Bi2O2Se (I4/mmm): calculated and measured properties

Longitudinal speed of sound: calculated: PET-OMAD-S (machine-learned potential) 3.589 km/s; PBE+D3(BJ) 3.728 km/s; r²SCAN 3.605 km/s; GGA-PBEsol 3.727 km/s | experiment: 3541 m/s, or 3.541 km/s
Poisson's ratio: calculated: PET-OMAD-S (machine-learned potential) 0.339; r²SCAN 0.357; GGA-PBEsol 0.324; GGA-PBE 0.36; PBE+D3(BJ) 0.315 | experiment: 0.36
Lattice constant c: calculated: GGA-PBE 12.4 Å; r2SCAN+D4 12.21 Å; DFT-LDA 12.04 Å; RPBE 12.57 Å; r2SCAN0 12.2 Å; PBE0 12.24 Å; HSEsol 12.08 Å; r2SCAN+D3 12.19 Å; GGA-PBEsol 12.15 Å; MS2 12.15 Å; BLYP 12.76 Å; r²SCAN 12.29 Å; optB86b-vdW 12.26 Å; HSE 12.24 Å | experiment: 12.16 Å (tetragonal layered); 12.207 Å (high-resolution X-ray diffraction); 12.213 Å (diffraction); 12.21 Å (quoted from Boller 1973)
Electronic dielectric constant: calculated: r2SCAN, on the r2SCAN+rVV10 structure 11; r2SCAN shifted to the HSE06 gap 10.2; GGA-PBEsol 12.9; HSE06+D3 10.4; r²SCAN 10.96; DFT-LDA 12.9; B3LYP 10.3; PBE0 10.1; GGA-PBE 12.7; HSE 10.4; r2SCAN0 9.51; r2SCAN with independent particles and r2SCAN's gap, on the r2SCAN structure 10.9; r2SCAN shifted to the HSE06 gap+SOC 11.6; revPBE 12.6 | experiment: 13.3 (single crystal, in the basal plane, infrared reflectivity fit)
Formation energy: calculated: PBE0 -0.917 eV/atom; RPBE -0.828 eV/atom; r²SCAN -1.048 eV/atom; GGA-PBE -0.952 eV/atom; optB86b-vdW -1.082 eV/atom; vdW-DF2 -1.052 eV/atom; HSE -0.901 eV/atom; GGA-PBEsol -1.054 eV/atom; r2SCAN0 -0.963 eV/atom; HSE06+D3 -1.008 eV/atom; MS0 -0.928 eV/atom; MACE-MPA-0 (machine-learned potential) -1.103 eV/atom; revPBE+D3 -1.02 eV/atom; BEEF-vdW -0.973 eV/atom | experiment: -438 kJ/mol, or -0.907 eV per atom (formation enthalpy, give or take 0.035, at 298 K, from decomposition pressures); -437.7 kJ/mol, or -0.9072 eV/atom (formation enthalpy, 298 K, temperature dependence of measured decomposition pressure)
Lattice constant a: calculated: r2SCAN+D4 3.88 Å; r²SCAN 3.896 Å; optB86b-vdW 3.902 Å; GGA-PBE 3.926 Å; PBE+D3 3.89 Å; PBE0 3.876 Å; rev-vdW-DF2 3.907 Å; HSE 3.876 Å; B3LYP 3.933 Å; GGA-PBEsol 3.874 Å; r2SCANh 3.88 Å; DFT-LDA 3.847 Å; MS2 3.879 Å; SCAN 3.889 Å | experiment: 3.89 Å (body-centred tetragonal layered, X-ray diffraction); 3.886 Å (high-resolution X-ray diffraction)